formula	symmetry	system	method	remark	result	experiment
ordered Sn₀.₅Ge₀.₅(0001) slab	#166	slab thickness 7.2 Å, H-passivated	LDA	doubtful: it includes the strain energy of another functional's geometry	surface energy referenced to the bulk and molecular H₂ 0.303 J m⁻²	-
V₂CrTa₃C₆	#174	-	PBE	-	electronic DOS in a window of about ±0.4 eV centered on the Fermi energy 0.530 states/eV per atom; alloy formation enthalpy from the P6̄ parent compounds VTaC₂ and CrTaC₂ -21.32 meV per atom	-
PdAuSn₂(101̄0) slab	#164	10.8 Å thick film	PBEsol	doubtful	electronic DOS in a window of about ±0.2 eV centered on the Fermi energy 0.509 states/eV per atom	-
In₃Ga₂AsSb₄	#8	-	LDA	-	cell volume per atom 30.0 Å3/atom	-
Mg₂Sn₂SiGeO₁₀	#8	-	rigid-ion Morse (force field)	-	highest zone-center phonon frequency of the computed cell 919.5 cm-1	-
ordered GaSb₀.₇₅P₀.₂₅	#215	-	r2SCAN	-	length of lattice vector a 5.963 Å	-
zinc-blende BeSe	-	-	PBEsol	-	cell volume per atom 16.9 Å3/atom	-
TaP(112̄0) slab	#187	11.5 Å thick film	PBEsol	-	electronic DOS in a window of about ±0.2 eV centered on the Fermi energy 0.434 states/eV per atom	-
NbVO₅(010) slab	#8	9.3 Å thick film	PBE	-	calculated lowest direct band-gap energy E_dir 1.860 eV	-
antifluorite Mg₂Si(111) slab	-	14.6 Å thick film	RPBE	-	electron affinity (EA) 2.70 eV	-
GeHfSn₂Si₂N₈	#6	-	PBE	-	cell volume per atom 14.3 Å3/atom	-
GaPO4	I-4	(100) surface, 4.9 Å film	r2SCAN	doubtful: it includes the strain energy of another functional's geometry	surface energy 1.01 J m⁻²	-
PtCuAl4	R-3m	neutral Al vacancy (10-fold site), 24-atom cell	r2SCAN	-	mean outward displacement of first-shell atoms from the defect site 0.013 Å; largest displacement of a host atom 0.125 Å	-
MoRuAl₄	#65	-	PET-OMAD-S (machine-learned potential)	without LO-TO splitting	ω_max(Γ) 369 cm-1	-
ordered GaTe₀.₅Se₀.₅	#8	isolated sheet, layer number N = 1	PBE0@PBE	-	calculated bandgap energy 2.93 eV	GaTe0.5Se0.5 (alloy, monoclinic, C2/m): band gap 1.8 eV (nanostructure, photoluminescence)
Y₂AsPO₈	#119	-	PBEsol	-	ΔHf -2.81 eV/atom	-
6H-GeC	P63mc	neutral Ge interstitial, 36-atom cell, C-rich	PBE	doubtful	formation energy 7.37 eV	-
HfSn4S10	C2/m	sheet, 1 layer	PBE+D3(BJ)	doubtful: the k-mesh, or the interpolation on it, may be too coarse	ΔHf -0.65 eV/atom	-
MnFeTe₂	#164	-	MACE-MPA-0 (machine-learned potential)	-	minimum optical phonon frequency ω_min at the Γ point (imaginary modes negative) 97.31 cm-1	-
SrRuO₃	#63	-	r2SCAN	-	electronic DOS in a window of about ±0.4 eV centered on the Fermi energy 0.587 states/eV per atom	-
Al2CO	Ima2	(100) surface, 7.9 Å film	PBE	-	electron affinity (EA) 4.54 eV	-
CdAs₂	#98	neutral As-on-Cd antisite defect, Cd-rich limit, 24-atom supercell	PET-OMat-S+D3(BJ) (machine-learned potential)	-	formation energy 1.30 eV	-
InCu₃O₂(0001) slab	#166	9.8 Å thick film	WC	-	electron affinity (EA) 4.59 eV	-
ScAl₅N₆(010) slab	#12	4.4 Å thick film	rev-vdW-DF2	-	work function φ 4.34 eV	-
RuRh2Co2	I4/mmm	(110) surface, 5.6 Å film	PET-OMat-S (machine-learned potential)	-	surface energy 2.60 J m⁻²	-
Hf4TiN5	I4/mmm	-	PBEsol	-	ΔHf -1.87 eV/atom	-
ordered Ga₀.₇₅Al₀.₂₅N	#156	O-on-N substitution (site 3 of 4), 1 out of 16	r2SCAN	-	calculated max. energy gap near EF 2.347 eV; calculated energy gap between occupied and unoccupied states 0.000 eV	Ga0.75Al0.25N (alloy): optical gap 4.2 eV (film, nanostructure, 10 K, approximate absorption edge, waveguide layer in GaN quantum dot heterostructure, photoluminescence excitation)
TaCo₂	#227	Fe-on-Co substitution, 1 out of 16	PBEsol	-	length of lattice vector a 6.643 Å; ⟨dNN⟩ (dopant site, 6-fold coordination) 2.336 Å; relative variation of the volume per atom 0.164 %	-
Li₄Nb₃Mn₃Te₂O₁₆	#8	neutral Li vacancy (site 1 of 4), 28-site supercell	r2SCAN	not the ground state	mean outward displacement of first-shell atoms from the defect site 0.139 Å; largest displacement of a host atom 0.192 Å	-
Sr₂CuO₂I₂	#139	-	PBE+D3(BJ)	-	length of lattice vector a 4.034 Å; length of lattice vector c 19.56 Å; density 5.474 g/cm3; average nearest-neighbour interatomic distance 2.563 Å; avg. interlayer spacing 9.778 Å	a = 4.03 Å (K2NiF4 type)
H₂FeO₂	#164	isolated sheet, layer number N = 1	rev-vdW-DF2	-	work function φ 2.01 eV	-
ordered Hf₀.₅Zr₀.₅O₂(010) slab	#59	3.6 Å thick film	PBEsol	-	IP 6.13 eV	-